SrSc(PO4)2 (C2/m); DFT (r2SCAN); V/N 13.9 Å³ per atom
Sc3PdZn2 (P-3m1); DFT (r2SCAN); V/N 18.2 Å³ per atom
C12H8BrCuN2 (P-1); r2SCAN+rVV10; V/N 11.4 Å³ per atom; vs measured: volume = 12.07 Å³/atom (173 K, diffraction)
Fe3Rh4 (I4/mmm); DFT (r2SCAN); V/N 13.5 Å³ per atom
TlGeCl2F (P21/m); r2SCAN+rVV10; V/N 27.5 Å³ per atom
Mg4Ag3 (R-3); DFT (r2SCAN); V/N 18.5 Å³ per atom
HfH2Te (R3m); DFT (r2SCAN); V/N 13.8 Å³ per atom
LaPd4Sb (Cmmm); DFT (r2SCAN); V/N 19.5 Å³ per atom
Sr14Sn3P12 (R3); r2SCAN+rVV10; V/N 27.5 Å³ per atom
Rh3Sb (I4/mmm); DFT (r2SCAN); V/N 15.2 Å³ per atom
Th4Pd10In21 (C2/m); DFT (r2SCAN); V/N 21.5 Å³ per atom
Ag7Ga (Fm-3m); DFT (r2SCAN); V/N 17.1 Å³ per atom
Ba4Pd3Au (Pmm2); DFT (r2SCAN); V/N 31.5 Å³ per atom
Li5VO(PO4)2 (Ibam); r2SCAN+U; V/N 9.8 Å³ per atom
Y2MgMnO6 (P21/c); r2SCAN+U; V/N 10.9 Å³ per atom
LaCo2GeP (I4mm); DFT (r2SCAN); V/N 16.3 Å³ per atom